DFT results

Formula; Space group; System; Theory; Result; observed
PdCoO₂ delafossite; -; shear strain of +3% between the [1-100] and [0001] directions; rev-vdW-DF2; "average DOS within approximately ±0.2 eV of the Fermi level 0.182 states/eV per atom; average Fermi velocity 4.791 10⁵ m/s; strain energy 1.645 meV/atom; σ_shear 1.733 GPa"; -
selenium; C2/c, #15; ε_biax = +1% in the (001) plane, all other strains zero; LC-ωPBE; computed lowest direct band-gap energy E_dir 6.812 eV; unstrained Se (P3221): smallest direct gap = 1.95 eV (at an unstated temperature)